UIr3B2 (P6/mmm): calculated and measured properties

Volume: lab: 13.24 Å³/atom (diffraction) | calculated: HSE 13.42 Å³/atom; GGA-PBE 13.57 Å³/atom; OFR2 13.4 Å³/atom; r²SCAN 13.53 Å³/atom; GGA-PBEsol 13.18 Å³/atom; DFT-LDA 12.95 Å³/atom; PET-OMat-S (machine-learned potential) 13.6 Å³/atom; r2SCAN+rVV10 13.41 Å³/atom
Lattice constant a: lab: 5.369 Å (CeCo3B2 type) | calculated: GGA-PBEsol 5.39 Å
Lattice constant c: lab: 3.181 Å (CeCo3B2 type) | calculated: GGA-PBEsol 3.136 Å